Calculated properties

W<sub>5</sub>Ta in P4/mmm, #123, (001) in-plane biaxial strain of -2%; DFT-r2SCAN; lattice parameter a 3.123 Å; lattice constant c 9.769 Å; density 19.17 g/cm^3; mean nearest-neighbour distance 2.733 Å; shortest Ta–neighbor distance in the first coordination shell 2.776 Å; first-shell Ta bond distance (max.) 2.776 Å
wolframite-type MgMoO<sub>4</sub>; DFT-r2SCAN; lattice parameter a 4.683 Å; unit-cell parameter b 5.693 Å; lattice constant c 4.888 Å; density 4.696 g/cm^3; mean nearest-neighbour distance 1.858 Å; β (conventional cell) 90.03 degrees
Ge<sub>2</sub>SnSiO<sub>8</sub> in Pmmm, #47, -2% [001] uniaxial strain; DFT-r2SCAN; lattice parameter a 2.934 Å; unit-cell parameter b 6.238 Å; lattice constant c 6.233 Å; density 6.114 g/cm^3; mean nearest-neighbour distance 1.854 Å; shortest O–neighbor distance in the first coordination shell 1.743 Å
Sc<sub>3</sub>Cu<sub>3</sub>SeS<sub>5</sub> in P31m, #157; DFT-HSE06; lattice parameter a 6.545 Å; lattice constant c 6.114 Å; density 4.135 g/cm^3; mean nearest-neighbour distance 2.367 Å
CoGe2 in Cmce; DFT-r2SCAN; lattice parameter a 10.79 Å; unit-cell parameter b 5.600 Å; lattice constant c 5.602 Å; density 8.015 g/cm^3; mean nearest-neighbour distance 2.446 Å; shortest Co–neighbor distance in the first coordination shell 2.440 Å [lab value: CoGe2 (face-centered orthorhombic): density 7.5 g/cm³]
AgSe<sub>2</sub>O<sub>5</sub> in C2/c, #15, (001) in-plane biaxial strain of -3%; r²SCAN+D3(BJ); lattice parameter a 11.95 Å; unit-cell parameter b 5.411 Å; lattice constant c 7.628 Å; density 4.952 g/cm^3; mean nearest-neighbour distance 1.750 Å; shortest Se–neighbor distance in the first coordination shell 1.674 Å
Sc<sub>3</sub>TiN<sub>2</sub> in P6<sub>3</sub>/mmc, #194, at 6 GPa; DFT-r2SCAN; lattice parameter a 3.116 Å; lattice constant c 20.31 Å; density 4.097 g/cm^3; mean nearest-neighbour distance 2.344 Å; average distance from the Ti site to its 12 nearest neighbors 3.107 Å
CdTe; DFT-HSE06; lattice parameter a 6.563 Å; density 5.640 g/cm^3; mean nearest-neighbour distance 2.842 Å; shortest Te–neighbor distance in the first coordination shell 2.842 Å; first-shell Te bond distance (max.) 2.842 Å [lab value: a = 6.482 Å (zinc blende), density 5.85 g/cm³ (300 K)]
Y<sub>6</sub>As<sub>2</sub>Sb<sub>3</sub>Bi in C2/m, #12, (001) in-plane biaxial strain of -1%; DFT-r2SCAN; lattice parameter a 18.61 Å; unit-cell parameter b 4.264 Å; lattice constant c 8.698 Å; density 6.207 g/cm^3; mean nearest-neighbour distance 2.967 Å; shortest As–neighbor distance in the first coordination shell 2.914 Å
Sn2CdS3 in I4/mmm, I4/mmm order; DFT-r2SCAN; lattice parameter a 4.075 Å; lattice constant c 17.16 Å; density 5.197 g/cm^3; mean nearest-neighbour distance 2.645 Å
Au<sub>8</sub>Ba<sub>2</sub>Bi<sub>3</sub>Sb in Pm, #6; DFT-PBEsol; lattice parameter a 8.399 Å; unit-cell parameter b 4.853 Å; lattice constant c 9.243 Å; density 12.63 g/cm^3; mean nearest-neighbour distance 2.918 Å; β (conventional cell) 114.9 degrees
Ta<sub>4</sub>Cr<sub>3</sub>C<sub>7</sub> in R3, #146, collinear up-up-down state; DFT-PBEsol; lattice parameter a 8.087 Å; lattice constant c 7.463 Å; density 11.39 g/cm^3; mean nearest-neighbour distance 2.069 Å